| Compound | Symmetry | System | Theory | Remark | Result | experiment |
|---|---|---|---|---|---|---|
| InLaPd2 | R-3m, No. 166 | - | r2SCAN-L | - | volume 23 Å³/atom | InLaPd2 (P63/mmc): volume = 21.84 Å³/atom (293 K, diffraction) |
| Cu2Se3Si | P2_1/c, No. 14 | under biaxial strain of +1.5% in the (001) plane, other dimensions fixed | M11 | doubtful: the k-points may have missed a band edge, or a crossing of bands | calculated band gap 6.5 eV | - |
| Ni2CuSn | Fm-3m | +3% uniaxial strain along [110] | HSE03 | - | volume 13 Å³/atom | unstrained Ni2CuSn (Fm-3m): volume = 13.05 Å³/atom (diffraction) |
| AgSe2Y | C2/m, No. 12 | - | r2SCAN meta-GGA | - | volume 26 Å³/atom | - |
| PtS2Se6Zr3 | P2/m, No. 10 | - | HSE06+D3 | - | density 5.766 g/cm³; mean distance to the nearest neighbour 2.577 Å; lattice constant a 6.347 Å; lattice constant b 3.705 Å; lattice constant c 12.33 Å; β of the conventional cell 91.07 ° | - |
| Cd3Mg2O6Zn | P2/m, No. 10 | ε = -1.5% along [010], all other strain components zero | PBE0@PBE | - | calculated smallest direct gap 2.865 eV | - |
| PdRu3Ti8 | P4/mmm, No. 123 | - | DFT (PBEsol) | - | volume 15 Å³/atom | - |
| CoGe2Pt2Ti | P-6m2, No. 187 | - | DFT (PBEsol) | - | magnetic moment 0.2 μB/atom | - |